DFT results

crystal & space group & system & functional & result & experimental value \\
\hline
triclinic Mo$_2$Ag$_2$O$_7$ & - & biaxially strained by +2% in the (100) plane & HSE06 & unit-cell edge length a 5.991 Å; b-axis lattice constant 7.888 Å; cell parameter along the c axis 7.853 Å; ρ$_{calc}$ 5.320 g cm⁻³; average distance from each atom to its closest neighbor 1.863 Å; shortest O–neighbor distance in the first coordination shell 1.693 Å & Mo2Ag2O7 (P-1): a = 6.097, b = 7.507, c = 7.678 Å (295 K, powder XRD, on the paper's own axes) \\
Sb$_2$Al$_5$P$_4$As$_3$ & #160 & - & r2SCAN & density of states N(E) averaged over approximately E$_F$ ± 0.4 eV 0.295 states/eV per atom & - \\
ScGeTaO$_6$ & #102 & - & revPBE0 & calculated minimum direct energy gap 4.821 eV & - \\
Al$_4$InAs$_4$Sb & #119 & biaxially strained by +2.4% in the (001) plane & GFN1-xTB (tight binding) & mean atomic volume 23 Å³/atom & - \\